Simulation summary

According to WC, Si1 Te1 Zn3 (Pmmm, No. 47) has a calculated bandgap of 0.00 eV. According to PBE, TlCl (thallium(I) chloride) (Fm-3m, No. 225) (under +0.75% shear between [110] and [001]) has a static k value of 24.5. Measurements on unstrained TlCl (Pm-3m) find a static permittivity of 32.2 (293 K, at 1 to 100 kHz). At the r²SCAN level, Fe1 La3 O6 (P3m1, No. 156) shows a hole effective mass mh* harmonically averaged over directions of 2.879 m₀ and a maximum spin magnetic moment on a single atom of 3.989 μ_B. At the PBEsol level, a 2D slab of ZrTe2 (zirconium ditelluride) (+1.5% in-plane biaxial strain) shows a workfunction of 5.00 eV. At the PBE+D3(BJ) level, W2S3Se (P3m1) shows a mean atomic volume of 18.0 Å^3/atom. At the LDA level, In3 P2 Sb1 (P3m1, No. 156) (remark: doubtful: the k-mesh, or the interpolation on it, may be too coarse) shows a longitudinal wave speed cL in a polycrystal of 4.061 km s⁻¹, a transverse acoustic velocity vT in polycrystalline form of 1.978 km s⁻¹ and a Debye temperature ΘD from the average sound velocity of 218.9 K. According to r²SCAN, Rh2O3 (R-3c) (+1.6% biaxial strain in the (0001) plane) has a softest optical mode frequency at q = 0 (negative if unstable) of 199.3 cm^-1. According to LDA, Hf2 O8 Si1 Sn1 (I-4m2, No. 119) (+2% equibiaxial strain in (100)) has a calculated bandgap of 2.79 eV. At the PBEsol level, ordered W0.5Mo0.5 (Cmme, No. 67) (+1% equibiaxial strain in (100)) (remark: doubtful) shows an E(ε) − E(0) of 4.663 meV per atom. At the LAK level, MgSnN2 (magnesium tin nitride) (P3m1, No. 156) (remark: without LO-TO splitting) shows a highest Γ-point phonon frequency of 669 cm^-1. At the LDA level, K2SeBr6 (potassium hexabromoselenate) (Fm-3m, No. 225) (+1% axial strain in the [110] direction) shows an E(ε) − E(0) of 0.196 meV per atom and a longitudinal stress in uniaxial tension (+) or compression (−) of 0.247 GPa. According to PBE, As2 Ca1 Cd2 (P-3m1, No. 164) (+3% equibiaxial strain in (0001)) has an E(ε) − E(0) of 13.82 meV per atom and an average of the two in-plane principal stresses (tension taken as positive) of 2.965 GPa. At the MACE-MPA-0 (machine-learned potential) level, BaSrNb2O6 (P4/mmm) shows a modulus of rigidity (Hill average) of 72.53 GPa, a modulus of elasticity (Hill average) of 189.5 GPa, a single-crystal elastic constant C11 of 310.0 GPa, a single-crystal elastic constant C12 of 90.99 GPa, a single-crystal elastic constant C13 of 88.88 GPa and a single-crystal elastic constant C33 of 307.8 GPa. At the LDA level, Cu1 O1 Tl1 (Cmcm, No. 63) (remark: doubtful: the gap is so narrow that the bands may be inverted) shows a hole effective mass mh* harmonically averaged over directions of 0.305 m₀. At the PBE level, ordered In1.25Ga0.75O3 (P1, No. 1) (+1% equibiaxial strain in (001)) shows a mean atomic volume of 11.7 Å^3/atom. At the LDA level, Al1 B7 N8 (Imm2, No. 44) shows a calculated direct band gap of 2.655 eV. At the PBE+U level, Co3 Fe2 Li1 O8 (R3m, No. 160) shows a unit-cell parameter a of 5.783 Å and a cell length c of 14.25 Å. According to AM05, B2 Fe3 Ni1 (Fmm2, No. 42) (under +3.38% shear between [001] and [100]) has an electronic density of states near the Fermi level (within about 0.2 eV) of 0.739 states/eV per atom, a near-EF spin polarization of -18.40 % and a maximum spin magnetic moment on a single atom of 1.994 μ_B. According to optB88-vdW, O8 Si3 Zr1 (P-4m2, No. 115) (under 6 GPa pressure) has a mean atomic volume of 19.2 Å^3/atom. According to PET-MAD-S 1.6 (machine-learned potential), Hf1 S4 W1 (Pc, No. 7) has a mean atomic volume of 18.9 Å^3/atom. At the r²SCAN level, ordered Nb0.5Ta0.5P (P-6m2, No. 187) shows a Fermi velocity averaged over the Fermi surface of 4.198 10⁵ m/s. At the MACE-MPA-0 (machine-learned potential) level, C7 Ta6 W1 (C2/m, No. 12) shows a bulk modulus of 387 GPa. At the PBE level, ordered Mg0.2Cd0.8S (R3m, No. 160) shows a mean atomic volume of 25.5 Å^3/atom. At the PBE level, wurtzite Si0.5Ge0.5 (P6_3mc, No. 186) shows a heat of formation of 0.05 eV per atom. According to SevenNet-l3i5 (machine-learned potential), Bi1 Hf2 K1 O6 (Amm2, No. 38) has a heat of formation of -2.70 eV per atom. According to PBE, O3-NaNiO2 (R-3m) (at 5 GPa) has a mean atomic volume of 9.8 Å^3/atom. In the lab, NaNiO2 (C2/m) at ambient pressure shows a volume of 9.98 Å³/atom (diffraction). According to PBE, RbCl (Pm-3m) (+3% biaxial strain in the (111) plane, other dimensions held) has a static k value of 12.9. Measurements on unstrained RbCl (B1, Fm-3m) find a static permittivity of 4.95 (at 0.86 MHz). At the LAK level, a sheet of Al6Se5S (+1% biaxial strain in its plane) shows an electron affinity of 3.57 eV. At the PET-OMat-S (machine-learned potential) level, MnZnO2 (Cm) (remark: doubtful) shows a mean atomic volume of 13.3 Å^3/atom. At the SCAN level, B2 nickel monosilicide (Pm-3m, No. 221) (remark: without LO-TO splitting) shows a highest Γ-point phonon frequency of 174 cm^-1. As measured, NiSi (Pnma) has a highest zone-centre phonon of 398 cm⁻¹ (film, Raman scattering at room temperature). According to PBEsol+D3(BJ), Cd1 Hg1 Mg1 Se3 (P3m1, No. 156) ((11-20) biaxial strain, ε∥ = +1.6%, ε⊥ = 0) has a hole effective mass mh* harmonically averaged over directions of 0.130 m₀. At the r²SCAN level, spinel copper thiochromite (under 1.5 GPa pressure) shows a unit-cell parameter a of 9.784 Å, a theoretical density of 4.195 g/cm3 and an average nearest-neighbour interatomic distance of 2.278 Å. Measurements on CuCr2S4 (spinel, Fd-3m) at ambient pressure find a = 9.822 Å (X-ray diffraction).